Computed values

LiNbO3-type magnesium titanium trioxide / rigid-ion Morse (force field) / C44 97.92 GPa / VRH Poisson's ratio 0.274 / longitudinal sound velocity v_l (polycrystalline) 9.265 km/s / speed of sound (shear waves, polycrystal) 5.170 km/s / Debye temperature (elastic) 788.0 K; vs experiment: MgTiO3 (R-3): Debye temperature 687 K (from elastic constants, from the density and sound velocities measured by Liebermann); MgTiO3 (ilmenite structure, R-3): longitudinal speed of sound 8.38 km/s (polycrystal), transverse speed of sound 4.49 km/s (polycrystal)